Calculated properties

RuYNaH$_6$ (F-43m), -0.8% biaxial strain parallel to (111) by hybrid DFT (HSE06) -> computed band gap 3.96 eV
TaYN$_2$O (Ima2) by DFT (r2SCAN) -> computed band gap 1.56 eV [expt.: TaYN2O (alloy, Pnma): band gap 2.1 eV (diffuse reflectance)]
ZnCdMgSe$_3$ (Imm2) by hybrid DFT (HSE06) -> computed band gap 2.33 eV
ordered In$_{0.5}$Ga$_{0.5}$BSb$_2$ (Amm2) by DFT (r2SCAN) -> volume 24.6 Å³ per atom
ZrTiSe3S3 (Pm) by PET-OMAD-S+D3(BJ) (machine-learned potential) -> bulk modulus 51 GPa
ordered Si$_{0.5}$Ge$_{0.5}$ (P3m1) by MS-B86bl -> computed band gap 0.80 eV [expt.: Si0.5Ge0.5 (alloy, amorphous): optical gap 1.45 eV (film, hydrogenated a-Si,Ge:H, about 50 at.% Ge, glow discharge, Tauc plot)]
AlTiAu$_2$ (P4/mmm) by hybrid DFT (HSE06) -> density of states within about 0.2 eV of the Fermi level 0.350 states/eV per atom, spin polarisation near the Fermi level 12.05 %, largest spin moment on one atom 1.017 μB
MoLi$_2$NaF$_6$ (R-3), uniaxial strain ∥ [0001]: +1.5% by optB88-vdW -> largest spin moment on one atom 2.539 μB
AuRb$_4$I$_3$ (Cmmm), pressurized to 4 GPa by CAM-B3LYP -> computed smallest direct gap 6.729 eV
Ca2Au3 (P-3m1), on the lattice of Ca2Cu3 by DFT (PBEsol) -> resistivity times mean free path, ρλ (along c) 24.94 10⁻¹⁶ Ω m²
AlIn$_2$P$_2$As (P3m1), -1.5% biaxial strain parallel to (0001) by DFT (r2SCAN) (remark: without LO-TO splitting) -> top optical phonon 433 cm⁻¹
ZnNiPdCa$_2$ (Imm2), +3% equibiaxial strain in (001), other strain components zero by PET-OMat-S (machine-learned potential) -> energy relative to the unstrained cell 13.45 meV/atom, mean in-plane stress, positive in tension 3.270 GPa
Cu2GaAlSe4 (I-4) by hybrid DFT (HSE06) -> volume 22.0 Å³ per atom
ZnHg$_2$Be$_3$S$_6$ (P3m1) by DFT (r2SCAN) -> volume 18.7 Å³ per atom
W2GeSi3 (P4/nmm) by r²SCAN+D3(BJ)-ATM+SOC -> volume 13.7 Å³ per atom
CaSr$_2$SSe$_2$ (C2/c) by DFT (PBEsol) -> mean electronic relative permittivity 5.363, long-wavelength refractive index (mean over directions) 2.316